{"formula": "La2Ni3", "sg": "R-3m", "xc": "r2SCAN", "density [g/cm³]": 6.64, "energy above competing phases [meV/atom]": 73, "cohesive energy [eV/atom]": 4.56, "states at Fermi level [per eV per atom]": 0.79}
{"formula": "Y3ZrN4", "sg": "Pm-3m", "xc": "r2SCAN", "surface energy of the lowest termination of the easiest face [J/m²]": 1.03, "work function of the lowest termination of the easiest face [eV]": 1.70}
{"formula": "V3W2O12", "sg": "Pbcn", "xc": "r2SCAN", "density [g/cm³]": 4.39, "energy above competing phases [meV/atom]": 66, "cohesive energy [eV/atom]": 6.19, "states at Fermi level [per eV per atom]": 0.18}
{"formula": "Pt14PTe13", "sg": "R3", "xc": "r2SCAN", "density [g/cm³]": 11.17, "energy above competing phases [meV/atom]": 28, "cohesive energy [eV/atom]": 4.39, "states at Fermi level [per eV per atom]": 0.46}
{"formula": "HoNi4Zn", "sg": "F-43m", "case": "(111) facet", "xc": "r2SCAN", "remark": "on the Ni side of (111), nearest to Ni", "barrier to splitting adsorbed NH3 in r2SCAN [eV]": 0.78, "transition-state energy for splitting NH3 in r2SCAN [eV]": -0.25, "energy of NH3's fragments side by side in r2SCAN [eV]": -1.67}
{"formula": "Ti2O3", "sg": "Immm", "lab value": "Ti2O3 (corundum): band gap = 0.1 eV (approximate, low-temperature semiconducting phase)", "xc": "HSE06", "calculated band gap [eV]": 1.52}
{"formula": "InGaSe3", "sg": "P31c", "case": "(0001) facet", "xc": "r2SCAN+rVV10", "remark": "may be polar", "surface energy [J/m2]": 0.16}
{"formula": "Cu6PtO8", "sg": "P2/m", "xc": "r2SCAN", "formation energy [eV/atom]": -0.68}
{"formula": "Mn2FePt5", "sg": "P4/mmm", "xc": "r2SCAN", "bulk modulus [GPa]": 210}
{"formula": "Nd10SiO4(AsO4)9", "sg": "I-4", "xc": "r2SCAN", "volume [Å³/atom]": 14.3}
{"formula": "Ca19Pb3HgSn6As8Se16", "sg": "R-3m", "case": "(0001) facet", "xc": "r2SCAN+rVV10", "ionization potential [eV]": 4.56}
{"formula": "Os2IrP6", "sg": "Pnnm", "case": "(001) surface", "xc": "r2SCAN", "work function [eV]": 5.05}
{"formula": "RhPdAuIn2", "sg": "P2/m", "case": "(11-3) facet", "xc": "r2SCAN+rVV10", "work function [eV]": 4.75}
{"formula": "NaLi3CdGe2TeSe6", "sg": "Cc", "xc": "r2SCAN+rVV10", "magnetic moment [μB/atom]": 0.00}
{"formula": "Y3ScO6", "sg": "Ia-3", "xc": "r2SCAN", "density [g/cm³]": 4.79, "energy above competing phases [meV/atom]": 29, "cohesive energy [eV/atom]": 7.19}
{"formula": "Bi12CdO20", "sg": "I23", "xc": "r2SCAN", "largest atomic moment [μB]": 0.06, "magnetisation [T]": 0.02, "size of the spin polarisation at Fermi level [%]": 32}
{"formula": "Ga2S3", "sg": "P-3m1", "lab value": "Ga2S3 (Cc): band gap = 2.8 eV", "xc": "HSE06", "calculated band gap [eV]": 2.57}
{"formula": "ScAg12", "sg": "Im-3", "case": "(110) facet", "xc": "r2SCAN", "work function [eV]": 4.08}
{"formula": "AsTeSe2", "sg": "P1", "xc": "DD-r2SCANH with spin-orbit coupling", "calculated band gap [eV]": 1.40}
{"formula": "Sc8ThN9", "sg": "I4/mmm", "xc": "r2SCAN", "volume [Å³/atom]": 12.2}
{"formula": "LaAgSb2", "sg": "P4/nmm", "xc": "r2SCAN+rVV10", "volume [Å³/atom]": 26.4}
{"formula": "Co4Ge5", "sg": "P-4c2", "xc": "r2SCAN", "magnetic moment [μB/atom]": 0.00}
{"formula": "Cs2NaTaTe4", "sg": "I-42m", "xc": "r2SCAN+rVV10", "density [g/cm³]": 5.01, "energy above competing phases [meV/atom]": 40, "cohesive energy [eV/atom]": 3.55}
{"formula": "CaSn2As2", "sg": "R-3m", "xc": "r2SCAN+rVV10", "shear modulus [GPa]": 36, "Young's modulus [GPa]": 86}
{"formula": "Pd4SbTe6I", "sg": "P3m1", "xc": "r2SCAN+rVV10", "magnetic moment [μB/atom]": 0.00}
{"formula": "Ca2Ni7Rh3", "sg": "P6/mmm", "xc": "r2SCAN", "remark": "the magnetic order is undecided", "magnetic moment [μB/atom]": 0.00}
{"formula": "BaPb7Zr7TcO24", "sg": "R3", "xc": "HSE06", "calculated band gap [eV]": 3.22}
{"formula": "Mn2Si3O(PO4)6", "sg": "R-3", "xc": "r2SCAN+U", "magnetic moment [μB/atom]": 0.00}
{"formula": "Dy3Os", "sg": "Pnma", "xc": "r2SCAN", "remark": "4f moments left out", "magnetic moment [μB/atom]": 0.00}
{"formula": "NaLa7Ni8O16(O2)8", "sg": "P-1", "xc": "r2SCAN+U", "remark": "the magnetic order is undecided", "magnetic moment [μB/atom]": 0.00}
{"formula": "SiN2", "sg": "Pa-3", "lab value": "bulk modulus = 354 GPa", "xc": "r2SCAN+rVV10", "bulk modulus [GPa]": 355}
{"formula": "NiRh3", "sg": "Pmmn", "xc": "r2SCAN", "shear modulus [GPa]": 92, "Young's modulus [GPa]": 243}